Simulation summary

| Formula | Symmetry | System | Theory | Remark | Result | lab value |
|---|---|---|---|---|---|---|
| BaSiS3 | C2/m | - | PBEsol | - | θ_D from the mean sound velocity 237.2 K | - |
| BaCaAu2Zn2 | C2/m | - | PET-MAD-S 1.6 (machine-learned potential) | - | volume 24.6 A^3/atom | - |
| TaRb2CsSe4 | I-42m | - | r2SCAN | - | density 4.365 g/cc; ⟨d_NN⟩ 2.804 Å; a 8.356 Å; cell length c 8.726 Å; average first-shell bond length around the Se site 2.410 Å | - |
| trivanadium silicide | Pm-3m | - | PET-OMat-S (machine-learned potential) | - | volume 13.2 A^3/atom | V3Si (Pm-3n): volume 13.15 Å³/atom (diffraction) |
| MnP-type nickel monosilicide | - | - | v2-sregTM | doubtful | electronic density of states near the Fermi level (within about 0.2 eV) 0.246 states/eV per atom | - |
| La3P2 | C2/m | - | HSE06 | - | calculated band gap 0.00 eV | - |
| SnGe2S5Te | P1 | - | r2SCAN+D3(BJ) | - | density 4.523 g/cc; ⟨d_NN⟩ 2.463 Å; a 6.174 Å; lattice constant b 6.199 Å; cell length c 7.018 Å; avg. NN distance at the Ge site (5 neighbors) 2.438 Å | - |
| CdAuCs2I | P4/nmm | under 4 GPa pressure | rMS-RPBEl | - | volume 37.0 A^3/atom | - |
| Au7Ni | Fm-3m | - | SCAN | - | electronic density of states near the Fermi level (within about 0.2 eV) 0.395 states/eV per atom | - |
| CoTa4P | I422 | - | r2SCAN | - | volume 15.3 A^3/atom | - |
| SrBaSbCl | R3m | - | r2SCAN | - | calculated band gap 1.25 eV | - |
| In2BiKI5Cl | P1 | - | HISS | without LO-TO splitting | highest Γ-point phonon frequency 190 cm⁻¹ | - |
| AuCaB | P-6m2 | - | r2SCAN | - | electronic density of states near the Fermi level (within about 0.2 eV) 0.592 states/eV per atom; directionally averaged bare plasma frequency 6.549 eV; ħω_p,ab 7.613 eV; free-carrier plasma energy in the c direction 3.571 eV; direction-averaged ρλ 9.155 10⁻¹⁶ Ω m²; resistivity–mean free path product in the basal plane 7.252 10⁻¹⁶ Ω m² | - |
| In3CuNi2 | Cmmm | - | r2SCAN+rVV10 | - | enthalpy of formation -0.18 eV atom⁻¹ | - |
| Ir2SmGe2 | I4/mmm | - | MACE-MPA-0 (machine-learned potential) | - | Voigt–Reuss–Hill shear modulus 69.37 GPa; Hill-averaged Young's modulus 179.0 GPa; elastic stiffness constant C11 239.7 GPa; elastic stiffness constant C12 95.96 GPa; elastic stiffness constant C13 98.20 GPa; elastic stiffness constant C33 215.8 GPa | - |
| Pd2Ba | P6/mmm | - | r2SCAN | - | θ_D from the mean sound velocity 192.4 K | - |
| GaNaAs | C2/m | ε_biax = -3% in the (001) plane | PBEsol | without LO-TO splitting | highest Γ-point phonon frequency 274 cm⁻¹ | - |
| Zr3N2 | R-3m | - | PET-OMat-S (machine-learned potential) | - | volume 14.6 A^3/atom | - |
| Mo2RuNb | P4/mmm | - | r2SCAN+rVV10 | - | volume 15.7 A^3/atom | - |
| CoFeSrP2 | I-4m2 | - | r2SCAN | - | bulk modulus 103 GPa | - |
| AlGa6N7 | I-4m2 | - | GFN1-xTB (tight binding) | - | elastic stiffness constant C44 69.11 GPa; Poisson's ratio (Voigt–Reuss–Hill average) 0.267; empirically estimated Vickers hardness 8.163 GPa; polycrystalline P-wave velocity 5.814 km/s; v_t (polycrystal) 3.280 km/s; θ_D from the mean sound velocity 464.1 K | - |
| Hg2Cd4Se2TeS3 | C2 | - | HSE06 | - | volume 28.3 A^3/atom | - |
| TiRhCuSi2 | I-4m2 | on the lattice of ZrRhCuSi2 | r2SCAN | - | ⟨d_NN⟩ 2.444 Å; avg. NN distance at the Ti site (16 neighbors) 3.051 Å | - |
| GaAl2As2Sb | I-4m2 | - | PBEsol | - | elastic stiffness constant C13 47.11 GPa; elastic stiffness constant C33 97.68 GPa; elastic stiffness constant C44 44.91 GPa; Poisson's ratio (Voigt–Reuss–Hill average) 0.263; empirically estimated Vickers hardness 5.411 GPa; polycrystalline P-wave velocity 5.027 km/s | - |